formula, symmetry, system, method, volume [Å³ per atom], experiment
ordered Ge0.2Si0.8, C2/m, -, GFN1-xTB (tight binding), 22.5, -
YAl3O6 (yttrium aluminum oxide), R3, uniaxial strain ε = +1.5% along [0001], HISS, 9.6, -
Nd2BiO2 (neodymium bismuth oxide), I4/mmm, -, HSE, 22.9, -
In3AlAs3Sb, Pmm2, at 1 GPa, HSE, 27.9, -
ordered Sn0.25Si0.25Ge0.5, P3m1, -, GGA-PBEsol, 24.7, -
Ti3GaC2, P63/mmc, -, WC, 12.3, -
PbO2 (lead oxide), C2/m, -, PET-OMat-S (machine-learned potential), 15.6, PbO2 (P42/mnm): volume = 13.88 Å³/atom (diffraction)
MgIn2TiO6 (magnesium indium titanium oxide), R3, -, BEEF-vdW, 11.9, -